Simulation summary

FeCoNiAu3 (space group Pm, #6)
functional: PBEsol
calculated band gap: 0.00 eV

Pd8AuIn2 (space group C2/m)
functional: SG4
calculated band gap: 0.00 eV

NbWPtAl3 (space group R3m, #160)
functional: PBEsol
calculated band gap: 0.00 eV

Sr2CaZn9 (space group C2/m)
functional: HSE06
calculated band gap: 0.00 eV

Sc4Ag2CuAl (space group R-3m, #166)
functional: HSE06
calculated band gap: 0.00 eV

Zr2AlC (space group Cmcm, #63)
functional: HSE06
calculated band gap: 0.00 eV

Zr5Al3 (space group I4/mcm), (101) surface, 7.2 Å film
functional: r2SCAN
calculated band gap: 0.00 eV

HfNbS2Te2 (space group P2/m, #10)
functional: r2SCAN
calculated band gap: 0.00 eV

(110) Nb5W3 surface (space group P4/mmm, #123), 9.1 Å slab
functional: r2SCAN
calculated band gap: 0.00 eV

(11-20) ZrTiAs2 surface (space group P-3m1, #164), 9.2 Å slab
functional: HSE06
calculated band gap: 0.00 eV

(11-20) Cs3K2AuAs2 surface (space group R-3m, #166), 6.0 Å slab
functional: HSE06
remark: doubtful: the result may have an error that comes from the set-up or the analysis
calculated band gap: 0.16 eV

Sn5S8Se2 (space group C2/m), sheet, 2 layers
functional: HSE12+SOC
calculated band gap: 2.01 eV
measured: bulk SnS1.6Se0.4 (alloy, P-3m1): band gap 1.9 eV (300 K, piezoreflectance)

La2AsSe (space group P4/mmm)
functional: HISS
calculated band gap: 0.00 eV

NiFe, (110) film, about 9 Å thick ({100} on the underlying cubic axes), with Ru for the outermost Fe
functional: vdW-DF-cx
calculated band gap: 0.00 eV

LaCoO3 (space group Pnma)
functional: r2SCAN
calculated band gap: 0.56 eV
measured: LaCoO3 (R-3c): band gap 0.3 eV

FeCoNi6 (space group Fm-3m, #225)
functional: PBEsol+DMFT
calculated band gap: 0.00 eV

Cr2Ta2C3 (space group C2/m), (001) surface, 9.7 Å film
functional: HISS
calculated band gap: 0.00 eV

Cs2ThI6 (space group P-3m1), (10-10) surface, 21.7 Å film
functional: HISS+SOC
calculated band gap: 4.24 eV

Na2Li2PtO4 (space group Cm, #8)
functional: r2SCAN
remark: doubtful: a missing or small moment may come from starting with too little spin, or none
calculated band gap: 0.00 eV

(010) MgZnGa surface (space group C2/m, #12), 8.5 Å slab
functional: LDA
calculated band gap: 0.00 eV

Pt4NiAl2Co3 (space group Amm2)
functional: r2SCAN+rVV10
calculated band gap: 0.00 eV

(11-20) Au2AgInSb surface (space group P3m1, #156), 8.6 Å slab
functional: PBEsol
calculated band gap: 0.00 eV

(010) TaNb2Mo3 surface (space group Amm2, #38), 8.0 Å slab
functional: HSE06
calculated band gap: 0.00 eV

Ca2LaAu2, (101) surface slab, with a thickness of about 8 Å, orientation given in the ordered crystal's own axes
functional: r2SCAN
calculated band gap: 0.00 eV